When Co2 Ga6 Ho3 (Pmmn, #59) is calculated with GGA-PBE, the lattice parameter a is 5.544 Å, the b lattice parameter is 9.016 Å and the lattice parameter c is 7.941 Å.
We ran GGA-PBEsol on Cr1 Ga1 P1 (P-62m, #189) and found that its DOS within ~0.2 eV of EF is 0.786 states/eV per atom, its spin polarisation near the Fermi level is -3.42 % and its maximum local spin moment is 0.433 Bohr magnetons.
When Al2 B2 P3 Sb1 (Fmm2, #42) is calculated with PET-OMat-S (machine-learned potential), the V/N is 18 Å³/atom.
We ran rigid-ion Morse (force field) on cubic perovskite BTO (biaxially strained by +0.8% in the (110) plane) and found that its strain energy per atom is 1.746 meV per atom and its average in-plane stress (tensile positive) is 2.695 GPa.
We ran GGA-PBEsol on O6 Pb2 Sc1 Ta1 (Amm2, #38) ((010) plane strained biaxially by +3.6%, remaining dimensions unchanged) and found that its softest optical mode frequency at q = 0 (negative if unstable) is 42.68 cm^-1.
When Hf1 O6 Sr2 Ti1 (Amm2, #38) (space group Cm before optimization) is calculated with SevenNet-0 (machine-learned potential), the total energy with respect to the Amm2 structure is 0.00 meV per atom.
When Li8PbO6 (R-3) is calculated with GGA-PBEsol, the computed band gap Eg is 2.5 eV.
We ran GGA-PBEsol on rock-salt silver(I) chloride (biaxially strained by -3% in the (110) plane) and found that its density is 5.971 g/cm³, its average nearest-neighbor distance ⟨dNN⟩ is 2.641 Å, its shortest bond length from Ag to its first coordination sphere is 2.641 Å, its distance from silver to the furthest atom in its first coordination sphere is 2.751 Å and its ε⊥ (normal to the (110) plane) is 4.958 %. As measured, unstrained AgCl (cerargyrite, Fm-3m) has a density of 5.56 g/cm³ (given as specific gravity).
When N3 Ta1 V2 (P-6m2, #187) is calculated with GGA-PBE, the density is 9.479 g/cm³, the average nearest-neighbor distance ⟨dNN⟩ is 2.114 Å, the lattice parameter a is 2.832 Å, the lattice parameter c is 8.196 Å and the average of the 6 shortest interatomic distances from the V site is 2.096 Å.
We ran LDA (VWN) on Li4Mg (C2/m) (+3% biaxial strain in the (001) plane, other dimensions held) and found that its DOS within ~0.2 eV of EF is 0.513 states/eV per atom.
When Co1 Ni4 Si10 (I4/m, #87) ((001) plane strained biaxially by +2%, remaining dimensions unchanged) is calculated with GFN1-xTB (tight binding), the strain energy per atom is 4.940 meV per atom and the average in-plane stress (tensile positive) is 2.243 GPa.
We ran rev-vdW-DF2 on Ge2InSbTe5 (R3m) (on the lattice of Ge2BiSbTe5) and found that its DOS within ~0.2 eV of EF is 0.263 states/eV per atom.
When Ag2 Ni3 Sn2 (Cm, #8) (biaxially strained by -1.5% in the (010) plane) is calculated with GGA-PBEsol, the lattice parameter a is 11.77 Å, the b lattice parameter is 4.085 Å, the lattice parameter c is 5.075 Å, the density is 9.305 g/cm³, the average nearest-neighbor distance ⟨dNN⟩ is 2.488 Å and the shortest bond length from Ag to its first coordination sphere is 2.584 Å.
We ran MACE-MPA-0 (machine-learned potential) on LuNbO4 (P-4m2) and found that its E_f is -3.1 eV per atom.
When HgCdTe2 (Ima2) is calculated with GGA-PBE, the E_f is -0.3 eV per atom.
When NiAs-type titanium arsenide is calculated with r²SCAN, the DOS within ~0.2 eV of EF is 0.755 states/eV per atom and the mean magnitude of the group velocity on the Fermi surface is 3.153 10⁵ m/s.
We ran PET-OMat-S (machine-learned potential) on A-site-ordered perovskite BaLaCo2O6 (P4/mmm, #123) and found that its V/N is 12 Å³/atom.
When Ta1 Ti1 (Cmmm, #65) (biaxially strained by +1% in the (010) plane) is calculated with EAM (force field), the strain energy per atom is 2.605 meV per atom and the average in-plane stress (tensile positive) is 2.289 GPa.
We ran rev-vdW-DF2 on millerite-type nickel(II) selenide and found that its V/N is 16 Å³/atom. Measurements on NiSe (P63/mmc) find a volume of 15.51 Å³/atom (diffraction).
We ran LDA on Zn5S3Se2 (R3m) (+1.5% biaxial strain in the (10-10) plane) and found that its V/N is 20 Å³/atom.
We ran r²SCAN on C4 Si1 Ta3 (P-43m, #215) (+2% [001] uniaxial strain) and found that its computed band gap Eg is 0.0 eV.
We ran GGA-PBEsol on Cd3 S1 Se2 (R3, #146) (biaxially strained by +1% in the (0001) plane) and found that its conduction-band effective mass is 0.07 m0.
We ran HSE06@PBE on fluorite-type barium chloride and found that its computed band gap Eg is 6.9 eV.
When orthorhombic tridymite (silicon dioxide) (C2221, #20) is calculated with GGA-PBE, the lattice parameter a is 5.047 Å, the b lattice parameter is 8.911 Å, the lattice parameter c is 8.388 Å, the density is 2.116 g/cm³, the average nearest-neighbor distance ⟨dNN⟩ is 1.619 Å and the shortest bond length from Si to its first coordination sphere is 1.614 Å. As measured, it has a = 5.034, b = 8.755, c = 8.212 Å (diffraction, on the paper's own axes) and a density of 2.26 g/cm³ (α-tridymite, natural mineral).